Simulation summary

| Crystal | Symmetry | Case | experiment | Functional | Remark | Result |
|---|---|---|---|---|---|---|
| Al3CuP2Se2 | P-4m2, No. 115 | - | - | DFT-r2SCAN | - | calculated smallest valence-to-conduction band separation at the same k-point 1.21 eV |
| NaMgSb | P4/nmm | - | - | r²SCAN+rVV10 | - | calculated smallest valence-to-conduction band separation at the same k-point 1.61 eV; calculated band-gap energy (incl. SOC) 1.27 eV |
| Ba2BS6 | P21/c | - | - | r²SCAN+rVV10 | - | calculated smallest valence-to-conduction band separation at the same k-point 2.47 eV |
| magnesium niobium oxide MgNb3O8 | Cm, No. 8 | - | - | DFT-r2SCAN | - | calculated smallest valence-to-conduction band separation at the same k-point 0.18 eV |
| copper cadmium oxide Cu2CdO4 | I4_1/a, No. 88 | - | - | DFT-r2SCAN | - | calculated smallest valence-to-conduction band separation at the same k-point 0.61 eV |
| copper germanate | P2_1/c, No. 14 | - | CuGeO3 (dehydrated dioptase type, R-3): band gap = 3.47 eV (powder, 300 K, UV-VIS reflectance) | DFT-r2SCAN | - | calculated smallest valence-to-conduction band separation at the same k-point 1.32 eV |
| Ga4SbAs3 | P-43m, No. 215 | - | GaAs0.75Sb0.25 (alloy, F-43m): band gap = 1.08 eV (film, 300 K, photoemission) | r²SCAN+rVV10 | - | calculated smallest valence-to-conduction band separation at the same k-point 0.46 eV; calculated band-gap energy (incl. SOC) 0.32 eV |
| RuSi0.25Ge0.75 | P213 | random alloy | - | DFT-HSE06 | - | calculated smallest valence-to-conduction band separation at the same k-point 0.74 eV; calculated band-gap bowing 0.16 eV |
| Cr0.619Mo0.381Si2 | P6_222, No. 180 | random alloy | - | DFT-HSE06 | - | calculated smallest valence-to-conduction band separation at the same k-point 1.48 eV; calculated band-gap bowing -0.39 eV |
| Zn4Se3S | R3m, No. 160 | - | - | DFT-r2SCAN | - | calculated smallest valence-to-conduction band separation at the same k-point 1.91 eV |
| MgNi4O9 | P2/c, No. 13 | - | - | DFT-r2SCAN | - | calculated smallest valence-to-conduction band separation at the same k-point 0.71 eV |
| dysprosium copper tungsten oxide DyCuW2O8 | P-1, No. 2 | - | - | DFT-r2SCAN | 4f levels left out | calculated smallest valence-to-conduction band separation at the same k-point 1.50 eV; calculated band-gap energy (incl. SOC) 1.28 eV; calculated smallest direct gap including spin–orbit coupling (SOC) 1.45 eV |
| AuSeO3Cl | P-1, No. 2 | - | - | r²SCAN+rVV10 | - | calculated smallest valence-to-conduction band separation at the same k-point 1.81 eV; calculated band-gap energy (incl. SOC) 1.71 eV |
| Ba2SnS4 | P21/c | - | - | r²SCAN+rVV10 | - | calculated smallest valence-to-conduction band separation at the same k-point 2.42 eV; calculated band-gap energy (incl. SOC) 2.42 eV |
| TlMo2O2Cl7 | Pmmn | - | - | r²SCAN+U+rVV10 | - | calculated smallest valence-to-conduction band separation at the same k-point 2.33 eV; calculated band-gap energy (incl. SOC) 2.31 eV |
| Magnéli phase Ti6O11 | - | - | - | r²SCAN+U | - | calculated smallest valence-to-conduction band separation at the same k-point 0.59 eV |
| α-W2La2O9 | - | - | - | DFT-r2SCAN | - | calculated smallest valence-to-conduction band separation at the same k-point 3.47 eV; calculated band-gap energy (incl. SOC) 3.45 eV |
| SnZrSe2S2 | Pmn2_1, No. 31 | - | - | r²SCAN+rVV10 | - | calculated smallest valence-to-conduction band separation at the same k-point 0.72 eV; calculated band-gap energy (incl. SOC) 0.14 eV |
| cesium hexafluorobismuthate | R-3, No. 148 | - | - | DFT-r2SCAN | - | calculated smallest valence-to-conduction band separation at the same k-point 4.09 eV; calculated band-gap energy (incl. SOC) 4.01 eV |
| rhombohedral β-copper thiocyanate | - | - | CuSCN (rhombohedral beta-CuSCN, R3m): smallest direct gap = 3.84 eV (film, UV-vis absorption) | DFT-r2SCAN | - | calculated smallest valence-to-conduction band separation at the same k-point 2.81 eV |
| molybdic oxide | Pna2_1, No. 33 | - | MoO3 (orthorhombic alpha-MoO3, Pnma): smallest direct gap = 3.2 eV (nanostructure, diffuse reflectance spectroscopy) | DFT-r2SCAN | - | calculated smallest valence-to-conduction band separation at the same k-point 2.24 eV |
| NpBr2F | R3m, No. 160 | - | - | r²SCAN+rVV10 | - | calculated smallest valence-to-conduction band separation at the same k-point 1.89 eV; calculated band-gap energy (incl. SOC) 1.66 eV |
| TaVO5 | P21/c | - | - | DFT-r2SCAN | - | calculated smallest valence-to-conduction band separation at the same k-point 2.62 eV; calculated band-gap energy (incl. SOC) 2.61 eV |
| barium nickel oxide Ba2Ni3O8 | C2/m, No. 12 | - | - | r²SCAN+U | - | calculated smallest valence-to-conduction band separation at the same k-point 1.18 eV |